Simulation summary

* LaSi2 [Fddd]: LDA ρ_calc 5.219 g/cm³, nearest-neighbor distance averaged over all atoms 2.600 Å, average distance from La to its 12 nearest neighbors 3.183 Å [measured: LaSi2 (α-ThSi2 type, I41/amd): density 5.05 g/cm³]
* Ga2TeSe [R3m], isolated sheet, 1 layer: PBE+D3 (remark: doubtful) ionization potential 5.01 eV
* Zn4S3O [Pm-3m]: r2SCAN (remark: doubtful) electronic DOS in a window of about ±0.4 eV centered on the Fermi energy 0.057 states/eV per atom
* SiO2(1 0 0) surface [P21], 4.4 Å film: PBEsol ionization potential 8.37 eV [measured: SiO2 (amorphous): ionisation energy 9.4 eV]
* MgZnO2 [P3m1], point defect Fe_Zn, 1 in 9: PBEsol a-axis lattice constant 3.271 Å, lattice parameter c 5.131 Å, mean distance between the dopant and its 4 nearest neighbours 1.972 Å, relative change in mean atomic volume 0.276 %
* Ga4Al3As7 [Cm], point defect Ge_Al (site 2 of 3), 1 in 6: PBEsol (remark: doubtful: it includes the strain energy of another functional's geometry) ΔE_sub 1.53 eV
* hexagonal diamond Sn [P63/mmc], (0001) surface, 7.7 Å film, hydrogen-capped: PET-OMAD-S (machine-learned potential) surface formation energy with respect to the bulk and H2 molecules 0.408 J m-2
* Sn3N4 [I-43d]: PBE volume 15.3 A^3/atom
* zinc blende ZnS(1 1 0) surface, 7.6 Å film: PBE0@PBE electron affinity (EA) 2.91 eV [measured: electron affinity 3.8 eV ((110) face, photoemission ionisation energy minus band gap)]
* TeO3(1 0 0) surface [Pnma], 13.2 Å film: HSE06@PBE calculated bandgap 1.67 eV [measured: bulk TeO3 (VF3-type rhombohedral (phase I, beta-TeO3), R-3c): band gap 3.25 eV (powder)]
* Fe3Ni20B6 [Fm-3m]: PBEsol (remark: doubtful: the average over energy may be far from the value at the Fermi level itself, and can even change the other way) electronic DOS in a window of about ±0.4 eV centered on the Fermi energy 0.788 states/eV per atom, spin polarization near EF -25.99 %
* SnPtS4 [P2/m]: LDA calculated direct gap Eg,dir 0.976 eV
* ThTl3 [Pm-3m], (111) surface, 8.2 Å film: r2SCAN workfunction 3.78 eV
* CdAu3P6 [C2]: SevenNet-l3i5 (machine-learned potential) G_VRH 12.38 GPa, isotropic Young's modulus in the Voigt–Reuss–Hill (VRH) scheme 34.97 GPa, highest Γ-point phonon frequency of the simulation cell 372.7 cm⁻¹, ν_VRH 0.412, polycrystalline longitudinal sound velocity 3.363 km/s, transverse wave speed cT in a polycrystalline solid 1.300 km/s
* CoNi(0 0 1) surface [Fd-3m], 5.2 Å film: PBEsol net spin moment 1.26 Bohr magnetons per atom
* Y2Pd2Pb(1 0 0) surface [P4/mbm], 11.6 Å film: r2SCAN+rVV10 electronic DOS in a window of about ±0.2 eV centered on the Fermi energy 0.475 states/eV per atom
* Al2CS(11-20) surface [R3m], 6.9 Å film: rVV10 (remark: doubtful: it includes the strain energy of another functional's geometry) E_surf 1.35 J m-2
* La2Mg17 [R-3m], Ba substituting for La, 1 in 4: r2SCAN electronic DOS in a window of about ±0.4 eV centered on the Fermi energy 0.436 states/eV per atom
* Sr3As2O8 [R-3m], neutral O vacancy (3-fold site), 52-atom cell, from the pure elements: r2SCAN formation enthalpy 3.11 eV
* Bi2O2Se(1 0 0) surface [I4/mmm], 3.9 Å film: PBE0 electron affinity (EA) 2.80 eV
* MgCd3O4 [P-43m]: HSE03 (remark: doubtful: it includes the strain energy of another functional's geometry) CdO–MgO mixing energy (F-43m endmembers as reference) 4.669 meV per atom
* 4H-Au(0001) surface, 7.2 Å film: PBEsol E_surf 0.99 J m-2 [measured: Au (fcc, Fm-3m): mean surface energy 1.4 J/m² (solid surface tension)]
* Cd8SSeTe6 [Pmm2], point defect V_Cd^× (next to 1 Se and 3 Te), 32-atom cell, from the pure elements: PBE formation enthalpy 2.72 eV
* MoTe2 [P21/m], sheet, 1 layer: PBE+D3(BJ) cleavage energy Ecl 0.58 J m-2
* In3AlN4 [P3m1], point defect V_In^× (site 1 of 3), 32-atom cell: PBE calculated largest Eg near the Fermi energy 0.231 eV, calculated energy of the lowest unoccupied state relative to the highest occupied state 0.000 eV
* ilmenite MgSnO3(0001) surface, 9.5 Å film: PBE electron affinity (EA) 3.19 eV
* Na3AuO [Pm-3m]: BLYP+D3(BJ) volume 17.5 A^3/atom
* rock salt SnTe(0 0 1) surface [Fm-3m], 9.4 Å film: HSE06 calculated bandgap 0.50 eV [measured: bulk SnTe (rock-salt, Fm-3m): band gap 0.3 eV (0 K, direct)]
* Cr3Mo3Si2 [R32]: PBE volume 13.2 A^3/atom
* Ba2Sr3CdO6 [Pmm2]: PBEsol electron effective mass 0.42 m0
* Cd2ZnTe3 [P3m1], point defect Li_Zn, 1 in 4: PBEsol (remark: doubtful) lattice parameter c 11.02 Å
* TiWO5 [Pmn21], point defect F_O (next to 1 Ti and 1 W), 10% F: r2SCAN+SOC electronic DOS in a window of about ±0.4 eV centered on the Fermi energy 0.188 states/eV per atom